Calculated properties

We ran r²SCAN+rVV10 on Rb$_2$NpPuSe$_4$ (space group #10) and found that its volume is 31.9 Å³ per atom.
We ran DFT (r2SCAN) on V$_3$Ni$_4$Pt (space group #139) and found that its volume is 12.0 Å³ per atom.
When LaMgPd2Si2 (space group P-3m1) is calculated with DFT (r2SCAN), the volume is 18.8 Å³ per atom.
We ran DFT (r2SCAN) on YbCl$_2$ (space group #61) and found that its volume is 24.8 Å³ per atom. In experiments on it, the volume is 25.61 Å³/atom (diffraction).
We ran DFT (r2SCAN) on Ca$_3$Al$_4$Si$_2$ (space group #189) and found that its volume is 20.9 Å³ per atom.
When BaHgBr4 (space group I41/a) is calculated with r²SCAN+rVV10, the volume is 34.5 Å³ per atom.
We ran DFT (r2SCAN) on Ca$_8$Zn$_2$Ga (space group #8) and found that its volume is 33.8 Å³ per atom.
When RaSr2Te3 (space group P-3m1) is calculated with r²SCAN+rVV10, the volume is 40.2 Å³ per atom.